LaCoAgSi2 [F222]
functional: AM05
remark: doubtful: it includes the strain energy of another functional's geometry
excess enthalpy over a mechanical mixture of I4/mmm LaAg2Si2 and I4/mmm LaCo2Si2: 156.9 meV per atom

Sc2Ir3Ga [R-3m], on the lattice of Y2Ir3Ga
functional: r²SCAN
calculated E_gap: 0.00 eV

GaAlAsN [Pmc21]
functional: PET-OMAD-S (machine-learned potential)
remark: without LO-TO splitting
highest Γ-point phonon frequency: 542 cm^-1

RhSn2 [Fm-3m], +1% isotropic strain within the (001) plane
functional: HSE
V/N: 21.2 A^3/atom
measured: unstrained RhSn2 (I4/mcm): volume = 19.37 Å³/atom (diffraction)

Sr2Ag2Al [Immm]
functional: r²SCAN+SOC
ΔHf: -0.29 eV atom⁻¹

Rb2GeF4Br2 [I4/mmm], +0.75% biaxial strain in the (100) plane
functional: PET-MAD-S 1.6+D3(BJ) (machine-learned potential)
V/N: 24.5 A^3/atom

GeHfO4 [Cmmm]
functional: mBJ
average electron effective mass: 0.43 m_0

ordered Sn0.1Ge0.9 [Cm]
functional: GGA-PBEsol
ΔHf: 0.02 eV atom⁻¹

Cd2Si2P3Bi [C2]
functional: LDA
ΔHf: -0.04 eV atom⁻¹

Cs3Rb3H3Br2Cl [Cm]
functional: AM05
excess enthalpy over a mechanical mixture of R3m CsRbHCl and R3m CsRbHBr: 1.054 meV per atom

delta-Al3Ni2, uniaxial [11-20] strain of -3%
functional: MACE-MPA-0 (machine-learned potential)
V/N: 13.6 A^3/atom

CaGaH5 [P21]
functional: GGA-PBEsol
mean distance between the calcium site and the 11 closest atoms: 2.441 Å

Ru3As2P10 [P1]
functional: r²SCAN+D3(BJ)-ATM
excess enthalpy over a mechanical mixture of P-1 RuP4 and P-1 RuAs4: 19.52 meV per atom

Zr3PdAu5Al3 [Imm2]
functional: EAM (force field)
V/N: 19.1 A^3/atom

CaZnAgIn [F-43m], at the lattice parameters of CaAuAgIn
functional: r²SCAN
avg. NN distance rNN: 3.023 Å
mean distance between the zinc site and the 8 closest atoms: 3.023 Å

MgPb2I6 [C2/m], uniaxial [010] strain of -3%
functional: r²SCAN+D3(BJ)
E_strained − E_unstrained: 3.132 meV per atom
axial stress under uniaxial loading (tensile positive): -0.851 GPa

Na4Zr2Se3S3 [Cm]
functional: r²SCAN
ΔHf: -1.55 eV atom⁻¹

ZnGa2O4 [Imma]
functional: r²SCAN
average electron effective mass: 0.25 m_0

SnHgSe2 [R3m]
functional: PET-MAD-S 1.6 (machine-learned potential)
lowest q = 0 optical phonon frequency ν_opt (minus sign if imaginary): 36.80 cm^-1

MgCdZn4Te6 [P3m1]
functional: r²SCAN+D3(BJ)
V/N: 29.9 A^3/atom

Ba2SrIn2As3P [Cm]
functional: SOGGA
excess enthalpy over a mechanical mixture of C2/m Ba2SrIn2As4 and C2/m Ba2SrIn2P4: 4.038 meV per atom

InAlPAs [P3m1], under an applied pressure of 2 GPa
functional: r²SCAN
lowest q = 0 optical phonon frequency ν_opt (minus sign if imaginary): 62.27 cm^-1
isotropic average of the lattice thermal conductivity tensor at 300 K: 37.32 W/m·K
κ_lat ⊥ c at 300 K: 39.42 W/m·K
κL along the c axis at 300 K: 33.11 W/m·K
mean κ_lat of the monoisotopic crystal at T = 300 K: 37.42 W/m·K

Mg2Pd2Al [Immm]
functional: GGA-PBEsol
isotropic aggregate VP: 5.012 km/s
polycrystalline shear wave velocity: 2.523 km/s
Debye temperature (elastic): 326.4 K

Sr2CdSb2 [Cmc21]
functional: LDA
remark: doubtful: it includes the strain energy of another functional's geometry
ΔHf: -0.86 eV atom⁻¹

chalcopyrite AgGaSe2, uniaxial [110] strain of +2.4%
functional: GGA-PBEsol
lowest q = 0 optical phonon frequency ν_opt (minus sign if imaginary): 23.77 cm^-1

Ga3NPSb [P3m1], at 2 GPa
functional: HSE
lowest q = 0 optical phonon frequency ν_opt (minus sign if imaginary): 47.55 cm^-1

Zr2Fe [Cmcm]
functional: HSE12s
remark: doubtful: it relaxed to a cell whose proportions differ from the given one's by over 8%
calculated E_gap: 0.00 eV
measured: Zr2Fe (I4/mcm): band gap = 0 eV (a metal, no gap)

SrMg2As2 [P-3m1], +4.5% uniaxial strain along [0001]
functional: B3LYP
calculated E_gap: 2.58 eV

Pt5Ge [P-1]
functional: HSE
electronic density of states near the Fermi level (within about 0.4 eV): 0.571 states/eV per atom

Y2CoPtB [P4/mmm], +3% isotropic strain within the (110) plane
functional: MACE-MPA-0 (machine-learned potential)
remark: without LO-TO splitting
highest Γ-point phonon frequency: 591 cm^-1

2H-TaTe2
functional: HSE
remark: doubtful: it includes the strain energy of another functional's geometry
ΔHf: -0.44 eV atom⁻¹

Pb3Ge2Si [Imm2], on the lattice of Sn3Ge2Si
functional: r²SCAN
electronic density of states near the Fermi level (within about 0.2 eV): 0.079 states/eV per atom